Calculated properties

LDA gives Cu3 Pt1 (space group R-3m) a formation energy of -0.04 eV per atom. Experimentally, Cu3 Pt1 (Pm-3m) has a formation enthalpy of -43.2 kJ/mol. GGA-PBEsol predicts that Al5 Ni1 Ti2 (space group P2) has a mean atomic volume of 15.0 Å³/atom. GGA-PBEsol predicts that Bi2MnFeO6 (space group R3) has a mean atomic volume of 11.7 Å³/atom. GGA-PBE predicts that Ca1 O2 Sn1 (space group P4mm) has an effective mass of electrons of 0.37 m_0. GGA-PBEsol gives ordered Sn$_{0.5}$Si$_{0.5}$C (space group P3m1) a lowest optical phonon frequency at Γ (imaginary shown as negative) of 82.90 cm-1. GGA-PBE predicts that O2 Pb1 Se1 Sn1 (space group P4/mmm) has a lowest optical phonon frequency at Γ (imaginary shown as negative) of -134.8 cm-1. GGA-PBEsol predicts that Ba2 O6 Ru1 Ta1 (space group P4/mmm) has a mean atomic volume of 13.1 Å³/atom. PET-OMAD-S (machine-learned potential) predicts that SrTiO3 (space group Amm2) has a mean atomic volume of 11.8 Å³/atom. In experiments on SrTiO3 (Pm-3m), the volume is 11.91 Å³/atom (diffraction).